Calculated properties

[DFT-r2SCAN] AlB2-type ScB₂, -1.6% (0001) biaxial strain: volume per atom = 9.8 Å³ per atom [measured: unstrained ScB2 (P6/mmm): volume 10.08 Å³/atom (diffraction)]
[DFT-r2SCAN] NiAs-type TiAs (space group P63/mmc), at 2 GPa: volume per atom = 17.4 Å³ per atom